First-principles data

compound; space group; method; result; lab value
BeAl2SiN4; Pna21; hybrid DFT (HSE06); theoretical min. direct gap 6.54 eV; -
monoclinic P2O3; P21; HSE06+D3; "theoretical min. direct gap 1.85 eV; ρ 2.57 g/cc; decomposition energy (negative if stable) 58 meV/atom"; P2O3 (monoclinic, P21/m): density = 2.13 g/cm³
monoclinic Be3CdSe4; P21; hybrid DFT (HSE06); theoretical min. direct gap 3.73 eV; -
Tl2TiO5; Pnma; HSE06+D3; "theoretical min. direct gap 2.05 eV; theoretical E_g^SOC 2.02 eV; ρ 8.98 g/cc; decomposition energy (negative if stable) -15 meV/atom"; -
AgAlSiTe4; I-4; r2SCAN+rVV10; theoretical min. direct gap 1.79 eV; -
orthorhombic WLaB4; Pbam; hybrid DFT (HSE06); theoretical min. direct gap 0.50 eV; -
rhombohedral IrO2H; R-3m; hybrid DFT (HSE06); "theoretical min. direct gap 3.58 eV; ρ 10.07 g/cc; decomposition energy (negative if stable) 65 meV/atom"; -
monoclinic Na2Si4O9; C2/m; hybrid DFT (HSE06); theoretical min. direct gap 6.45 eV; -
orthorhombic BiSr4LiTe3; Pmmn; hybrid DFT (HSE06); "theoretical min. direct gap 1.81 eV; theoretical E_g^SOC 1.35 eV"; -
trigonal Nb4Sr5O15; P-3c1; hybrid DFT (HSE06); theoretical min. direct gap 4.42 eV; optical gap = 4.04 eV (at an unstated temperature, from the onset of diffuse reflectance, on a powder)
tetragonal BeLiSb; P4/nmm; hybrid DFT (HSE06); "theoretical min. direct gap 1.24 eV; theoretical E_g^SOC 0.87 eV"; -
tetragonal Hf2Ba3K2O5ClF5; P4/nmm; hybrid DFT (HSE06); theoretical min. direct gap 5.17 eV; -